At the optB88-vdW level, Cs2SnP2Se6 (P21/c) shows a formation enthalpy of -0.63 eV atom⁻¹. At the r2SCAN+D3 level, Bi2Ge3O9 (P63/m) shows a calculated VBM–CBM gap of 3.70 eV. When Tl6SI4 (P4/mnc) is measured, the formation enthalpy is -595.1 kJ/mol (298 K, EMF). At the revTPSS level, Tl6SI4 (P4/mnc) shows a formation enthalpy of -0.55 eV atom⁻¹. As measured, MgWO4 (P2/c) has a = 4.689, b = 5.675, c = 4.928 Å (wolframite, powder x-ray diffraction, on the paper's own axes). At the optB88-vdW level, monoclinic MgWO4 shows a unit-cell edge length a of 4.703 Å, a unit-cell parameter b of 5.721 Å, a c of 4.958 Å and an angle β between lattice vectors a and c of 90.52 °. When LiNbO3 (R3c) is measured, a = 5.148 Å (trigonal, single crystal). At the revPBE level, trigonal LiNbO3 shows a unit-cell edge length a of 5.241 Å and a c of 14.139 Å. In experiments on Bi2WO6 (Pca21), the formation enthalpy is -1441 kJ/mol (oxide-melt solution calorimetry). At the r2SCAN+D4 level, gamma-Bi2WO6 shows a formation enthalpy of -1.89 eV atom⁻¹. Measurements on Dy2S3 (Pnma) find a band gap of 1.77 eV (orthorhombic). According to revPBE, Dy2S3 (Pnma) (remark: 4f levels left out) has a calculated direct band gap of 0.88 eV. At the LAK level, WOF4 (P-1) shows a unit-cell edge length a of 4.910 Å, a unit-cell parameter b of 8.507 Å, a c of 8.524 Å, a unit-cell parameter α of 112.75 °, an angle β between lattice vectors a and c of 94.41 ° and a unit-cell parameter γ of 94.56 °. According to DFT (PBEsol), filled skutterudite CeOs4P12 has a volume per atom of 15.3 Å3/atom. Experiment gives CuGeO3 (Pmma) a = 4.81, b = 8.47, c = 2.941 Å (orthorhombic uniform (undistorted) phase, 300 K, Pbmm setting, diffraction, on the paper's own axes). At the HSE06+D3 level, orthorhombic CuGeO3 (Pmma) shows a unit-cell edge length a of 8.363 Å, a unit-cell parameter b of 2.937 Å and a c of 4.795 Å. As measured, BiFeO3 (R3c) has a C11 of 215 GPa (by acoustic pump-probe spectroscopy, on a single crystal). According to r2SCAN+U, rhombohedral BiFeO3 (R3c) has an effective isotropic shear modulus μ of 44.7 GPa, an isotropic Young's modulus of 118 GPa, an isotropic Poisson's ratio of 0.323, a C11 of 229 GPa, a C12 of 120 GPa and a C13 of 48.7 GPa. Experiment gives RbCl (Fm-3m) a shear modulus of 7.4 GPa (polycrystal, 298 K), a Young's modulus of 21 GPa (cubic, polycrystal, 293 K), a Poisson's ratio of 0.268 (298.15 K), a C11 of 36.1 GPa (cubic, 298 K) and a C12 of 6.2 GPa (single crystal, 300 K). At the RPBE level, rock-salt RbCl (Fm-3m) shows an effective isotropic shear modulus μ of 6.44 GPa, an isotropic Young's modulus of 16.2 GPa, an isotropic Poisson's ratio of 0.255, a C11 of 22.6 GPa, a C12 of 5.2 GPa and a C13 of 5.2 GPa.